Simulation summary

Hf2Ru5N7 [C2/m] was studied in r²SCAN, where its volume equals 10.2 Å³ per atom.
Within GGA-PBEsol, 2H-SiC (-2% biaxial strain in the (11-20) plane) is found to have a volume of 10.1 Å³ per atom. As measured, unstrained SiC (P63mc) has a volume of 10.34 Å³/atom (diffraction).
Within GGA-PBEsol, rhombohedral LiNbO₃ [R3c] is found to have a lattice constant a of 5.134 Å, a lattice constant c of 13.83 Å, a density of 4.667 g/cm³, a mean distance to the nearest neighbour of 1.917 Å, a shortest distance from Li to its first shell of neighbours of 2.050 Å and a longest distance from Li to its first shell of neighbours of 2.239 Å. As measured, it has a = 5.147, c = 13.862 Å (hexagonal) and a density of 4.64 g/cm³ (trigonal 3m, single crystal).
Within WC, Rb₄SnO₄ [P1̄] (+3% uniaxial strain along [100]) is found to have a mean electron effective mass of 0.41 electron masses.
Within HSE06@PBE, ordered Ga₀.₅Al₀.₅As [P4̄m2] is found to have a calculated band gap of 1.90 eV.
Within MACE-MPA-0 (machine-learned potential), RuNi₃Si₈ [Cmmm] (+0.5% biaxial strain in the (001) plane) is found to have an energy relative to the unstrained cell of 0.352 meV/atom and a mean in-plane stress, positive in tension of 0.809 GPa.
Within GGA-PBEsol, ZrNbN₂ [I4₁/amd] is found to have a density of states at the Fermi level of 0.411 states/eV per atom.
Within GGA-PBEsol, MgGeN₂ [R3m] (+1.6% biaxial strain in the (0001) plane, other dimensions held) is found to have a lowest optical phonon at the zone centre (negative if imaginary) of 156.3 cm⁻¹.
Within GGA-PBEsol, LiLu4InS8 [F-43m] is found to have a formation energy of -1.74 eV per atom.
Mg3ZnS4 [Pm-3m] (-2.25% biaxial strain in the (001) plane) was studied in GGA-PBEsol (remark: doubtful), where its lowest optical phonon at the zone centre (negative if imaginary) equals -47.53 cm⁻¹.
Ti₄PdPt₃Ge₄ [P4̄3m] was studied in GGA-PBEsol (remark: doubtful), where its static dielectric constant equals 24.5.
MnFePdNi [P4mm] (+1.12% shear strain between [100] and [001]) was studied in LDA, where its net magnetic moment equals 1.82 μB per atom.
Within MACE-MPA-0 (machine-learned potential), ordered Cd₀.₅Zn₀.₅MnTe₂ [Cm] is found to have a formation energy of -0.32 eV per atom.
Within PBE+D3, Hg₃S₂Te [C2] (+3.6% biaxial strain in the (100) plane, other dimensions held) is found to have an energy relative to the unstrained cell of 10.69 meV/atom and a mean in-plane stress, positive in tension of 1.351 GPa.
Within GGA-PBEsol, BC₂P [Pmm2] is found to have a formation energy of 0.19 eV per atom.
NaCuSnN₂ [P4̄m2] (on the lattice of NaCuTiN2) was studied in GGA-PBEsol, where its calculated band gap equals 0.00 eV.
A sheet of PbSnO2 (-0.75% uniaxial strain along a shortest lattice vector) was studied in HSE (remark: doubtful: the step to a band edge, which was taken from another method's bands, may not hold here), where its ionization potential equals 6.33 eV.
Within GGA-PBEsol, La₂Au₂GeIn [P3m1] (+3% uniaxial strain along [1-100]) is found to have a volume of 24.3 Å³ per atom.
AgFeTaO₄ [P4₃22] was studied in PBE+U, where its net magnetic moment equals 0.00 μB per atom.
Within GGA-PBE, ordered In₀.₅Ga₀.₅As [P3m1] (+1.5% biaxial strain in the (11-20) plane) is found to have a lowest optical phonon at the zone centre (negative if imaginary) of 47.55 cm⁻¹.
MoSi2-type Au₂Al was studied in r²SCAN, where its lowest optical phonon at the zone centre (negative if imaginary) equals 86.24 cm⁻¹.
Within GGA-PBE, ordered Zn₂Sn₀.₅Si₀.₅O₄ [F4̄3m] is found to have a volume of 11.1 Å³ per atom.
ZnO [P42/mnm] was studied in vdW-DF-cx, where its volume equals 12.6 Å³ per atom. In experiments on ZnO (P63mc), the volume is 11.90 Å³/atom (293 K, diffraction).
ordered In₀.₂₅Ga₀.₇₅Se₀.₇₅S₀.₂₅ [P3m1] was studied in rev-vdW-DF2, where its mean electron effective mass equals 0.11 electron masses.